Simulation summary

AlB2N3, nanosheet by DFT (r2SCAN) (remark: doubtful: the cell and its end members may not have kept one structure) → energy of mixing from BN and AlN as such sheets 130.2 meV/atom
β-germanium nitride, (0001) face, 7.8 Å film by PBEsol+D3(BJ) → ionization potential 5.8 eV
Be3Te2S (space group No. 9) by DFT (PBEsol) → volume 19 Å³/atom
indium (space group No. 64) by PBE+D3(BJ) → density of states within about 0.2 eV of the Fermi level 0.246 states/eV per atom, mean Fermi velocity 7.465 10⁵ m/s
rhombohedral Bi2Se3 (space group R-3m), sheet, 1 layer by rSCAN → computed smallest direct gap 1.537 eV [expt.: Bi2Se3 (tetradymite-type, 6 quintuple layers, R-3m): optical gap = 0.5 eV (few layers, film, 6 layers, optical absorption)]
Cu3CdAl8 (space group No. 65), point defect Au_Cu (site 2 of 2), 1 in 6 by DFT (PBE) → density of states within about 0.4 eV of the Fermi level 0.266 states/eV per atom
LaScTa2O8 (space group P1), N substituting for O (site 3 of 8), 1 in 16 by DFT (PBEsol) → net spin moment of the cell 1 μB, largest spin moment on one atom 0.463 μB
In7P2As5 (space group No. 160), point defect V_In[0] (site 2 of 7), 42-atom cell, from the pure elements by r2SCAN+D3(BJ) (remark: doubtful: it includes the strain energy of another functional's geometry) → formation energy 4.2 eV
tetragonal diplatinum silicide, (100) face, 9.8 Å film by DFT (PBEsol) → surface energy 1.8 J/m2
CuPt-ordered InGaAs2 (space group R3m), (11-20) surface, 6.3 Å film by HSEsol → electron affinity 4.5 eV
C40 tantalum digermanide, (0001) face, 13.6 Å film by DFT (PBE) → density of states within about 0.2 eV of the Fermi level 0.625 states/eV per atom
Na3AsSe3 (space group No. 198) by PBE+D3 (remark: doubtful: it includes the strain energy of another functional's geometry) → formation energy -0.9 eV/atom
lutetium pyrosilicate (space group No. 12), (110) face, 5.3 Å film by DFT (PBEsol) → ionization potential 6.4 eV
PbVSe3 (space group No. 194) by DFT (PBE) → density of states within about 0.4 eV of the Fermi level 0.720 states/eV per atom, spin polarisation near the Fermi level 53.40 %, largest spin moment on one atom 0.657 μB
TaW3Si8 (space group No. 12), point defect V_Si[0] (site 2 of 4), 36-atom cell by DFT (PBE) → density of states within about 0.4 eV of the Fermi level 0.304 states/eV per atom
ordered Ga0.5Al0.5P0.5Sb0.5 (space group No. 160), (11-20) face, 4.1 Å film by DFT (PBE) → ionization potential 5.2 eV